Computed values

At the r²SCAN level, YScTi2O7 (space group C2) shows a lattice constant a of 6.554 Å, a b-axis length of 9.130 Å, a unit cell dimension c of 5.197 Å and a conventional unit cell angle β of 100.3 °.
At the HSE06 level, N incorporated on the O sublattice (N_O) (site 3 of 6) in In2O6VZn (space group P1) (on 1 of 18 sublattice sites) shows a lattice constant a of 5.223 Å, a b-axis length of 5.298 Å, a unit cell dimension c of 5.634 Å, an average bond length at the dopant site (4 nearest neighbors) of 2.143 Å and a volumetric strain based on volume per atom of 0.189 %.
At the r²SCAN level, digallium pentatelluride (space group I4/m) shows a lattice constant a of 8.143 Å and a unit cell dimension c of 6.917 Å. Measurements on it find a = 7.913, c = 6.848 Å (X-ray diffraction).
According to r²SCAN, ClPd16Te15 (space group P-6m2) has a lattice constant a of 8.325 Å and a unit cell dimension c of 11.52 Å.
At the HSE06 level, Pb substituting for Mg (site 1 of 2) in clinopyroxene MgGeO3 (space group C2/c) (12.5% Pb) shows a lattice constant a of 9.799 Å, a b-axis length of 9.240 Å, a unit cell dimension c of 5.254 Å, an average bond length at the dopant site (6 nearest neighbors) of 2.426 Å and a volumetric strain based on volume per atom of 6.536 %.
At the PBEsol level, Sb incorporated on the Se sublattice (Sb_Se) (site 3 of 3) in Se3Te5Zn8 (space group P3m1) (on 1 of 9 sublattice sites) shows a lattice constant a of 4.167 Å, a unit cell dimension c of 27.64 Å and a volumetric strain based on volume per atom of 0.677 %.
According to r²SCAN, Pt incorporated on the Pd sublattice (Pt_Pd) in AlNi4PPd (space group P4/mmm) (on 1 of 4 sublattice sites) has a lattice constant a of 3.618 Å, a unit cell dimension c of 6.366 Å, an average bond length at the dopant site (12 nearest neighbors) of 2.600 Å and a volumetric strain based on volume per atom of 0.185 %.
According to r²SCAN, In2PdRh3Y2 (space group P3m1) has a lattice constant a of 4.512 Å and a unit cell dimension c of 8.866 Å.
At the r²SCAN level, Sc incorporated on the Y sublattice (Sc_Y) (8-fold site) in Ge3OY5 (space group P6_3/mcm) (on 1 of 20 sublattice sites) shows a lattice constant a of 8.412 Å, a unit cell dimension c of 6.252 Å, an average bond length at the dopant site (8 nearest neighbors) of 2.989 Å and a volumetric strain based on volume per atom of -1.053 %.
According to PBEsol, Bi substituting for Al (site 1 of 2) in Al4Zr2C5 (space group R-3m) (1 in 12) has a lattice constant a of 3.352 Å, a unit cell dimension c of 41.50 Å, an average bond length at the dopant site (4 nearest neighbors) of 2.201 Å and a volumetric strain based on volume per atom of 2.913 %.
According to r²SCAN, P incorporated on the As sublattice (P_As) in Ag2AsO6V (space group P-1) (on 1 of 4 sublattice sites) has a lattice constant a of 6.363 Å, a b-axis length of 6.378 Å, a unit cell dimension c of 7.039 Å, an average bond length at the dopant site (4 nearest neighbors) of 1.543 Å and a volumetric strain based on volume per atom of -1.601 %.
According to r²SCAN, Cu substituting for Ir (next to 4 Ir and 4 Ni) in La2Ir5Ni5 (space group Pmmm) (1 in 10) has a lattice constant a of 4.029 Å, a b-axis length of 5.266 Å, a unit cell dimension c of 8.873 Å, an average bond length at the dopant site (8 nearest neighbors) of 2.550 Å and a volumetric strain based on volume per atom of -0.737 %.
At the r²SCAN level, IRb8Sn4Te19 (space group Cm) shows a lattice constant a of 16.04 Å, a b-axis length of 12.73 Å and a unit cell dimension c of 12.24 Å.
According to r²SCAN, Rh incorporated on the Pt sublattice (Rh_Pt) (next to 10 Pt and 2 Ru) in Pt8Ru (space group I4/mmm) (on 1 of 24 sublattice sites) has a lattice constant a of 8.332 Å, a unit cell dimension c of 3.898 Å, an average bond length at the dopant site (12 nearest neighbors) of 2.751 Å and a volumetric strain based on volume per atom of -0.378 %.
According to r2SCAN+rVV10, SbTe (space group P-3m1) has a lattice constant a of 4.307 Å and a unit cell dimension c of 24.23 Å. Experiment gives SbTe (P-3m1) a = 4.26, c = 23.9 Å (BiSe type).
At the r²SCAN level, Ca incorporated on the In sublattice (Ca_In) (10-fold site) in tetragonal indium monotelluride (space group I4/mcm) (on 1 of 16 sublattice sites) shows a lattice constant a of 8.461 Å, a unit cell dimension c of 7.286 Å and a volumetric strain based on volume per atom of -2.226 %.
At the PBEsol level, Zr substituting for Pd in L12 FePd3 (space group Pm-3m) (1 in 24) shows a lattice constant a of 3.841 Å, an average bond length at the dopant site (12 nearest neighbors) of 2.748 Å and a volumetric strain based on volume per atom of 1.168 %.
According to r²SCAN, HgYb (space group Pm-3m) has a lattice constant a of 3.702 Å. Measurements on it find a = 3.731 Å (CsCl type).
According to r2SCAN+D3(BJ), BiSb2Te3 (space group P-3m1) has a lattice constant a of 4.341 Å and a unit cell dimension c of 24.36 Å.
According to r²SCAN, Cl incorporated on the Se sublattice (Cl_Se) (site 4 of 4) in MgSSeZn (space group Pm) (on 1 of 8 sublattice sites) has a lattice constant a of 6.998 Å, a b-axis length of 3.987 Å, a unit cell dimension c of 13.08 Å, an average bond length at the dopant site (4 nearest neighbors) of 2.862 Å and a volumetric strain based on volume per atom of 0.490 %.
At the r²SCAN level, BCuSSe (space group I2_12_12_1) shows a lattice constant a of 5.033 Å, a b-axis length of 5.238 Å and a unit cell dimension c of 9.351 Å.
At the r²SCAN level, O5Sc2Zn2 (space group P-3m1) shows a lattice constant a of 3.148 Å, a unit cell dimension c of 12.14 Å, a crystal density of 4.792 g/cm^3, an average nearest-neighbour interatomic distance of 2.084 Å and a shortest interatomic distance d_min of 1.975 Å.
According to r²SCAN, Ga4Mn4NiPd19 (space group I4/mmm) has a lattice constant a of 8.006 Å and a unit cell dimension c of 13.47 Å.
According to PBEsol, a (001) slab of AuLa (thickness t ≈ 9 Å) has a lattice constant a of 4.795 Å, a b-axis length of 7.482 Å, an average nearest-neighbour interatomic distance of 2.990 Å and a thickness t measured between outermost atomic centres of 7.474 Å.
At the r²SCAN level, C3Ge2Si3 (space group Pm) shows a lattice constant a of 4.791 Å, a b-axis length of 3.145 Å and a unit cell dimension c of 6.915 Å.
At the r²SCAN level, Mo incorporated on the W sublattice (Mo_W) in D1a Ni4W (dopant: Mo, 25%) shows a lattice constant a of 5.681 Å, a unit cell dimension c of 3.516 Å, an average bond length at the dopant site (12 nearest neighbors) of 2.526 Å and a volumetric strain based on volume per atom of -0.063 %.
At the r²SCAN level, L12 Co3Ta (space group Pm-3m) shows a lattice constant a of 3.602 Å. When Co3Ta (Pm-3m) is measured, a = 3.61 Å (α cP4).
According to HSE06, Be2SSe4Zn3 (space group Cm) has a lattice constant a of 12.73 Å, a b-axis length of 3.816 Å, a unit cell dimension c of 9.379 Å, a crystal density of 4.699 g/cm^3, an average nearest-neighbour interatomic distance of 2.268 Å and a conventional unit cell angle β of 119.3 °.
According to r²SCAN, Mn substituting for Ti in K2TiSnO6 (space group P4mm) (1 in 4) has a lattice constant a of 3.708 Å, a unit cell dimension c of 11.19 Å, a mean dopant–nearest-neighbour distance of 1.579 Å and a volumetric strain based on volume per atom of -2.488 %.
According to PBEsol, Al3NAsSb (space group Cm) has a lattice constant a of 14.34 Å, a b-axis length of 3.665 Å and a unit cell dimension c of 9.152 Å.
According to r²SCAN, Al3As4In (space group Pmm2) has a lattice constant a of 4.085 Å, a b-axis length of 8.180 Å, a unit cell dimension c of 5.775 Å, a crystal density of 4.264 g/cm^3, an average nearest-neighbour interatomic distance of 2.476 Å and an average distance from As to its 4 nearest neighbors of 2.504 Å.
According to r²SCAN, Te incorporated on the Sb sublattice (Te_Sb) (site 2 of 2) in Al2PSb (space group R3m) (on 1 of 8 sublattice sites) has a lattice constant a of 4.121 Å, a unit cell dimension c of 40.30 Å, an average bond length at the dopant site (4 nearest neighbors) of 2.707 Å and a volumetric strain based on volume per atom of -0.298 %.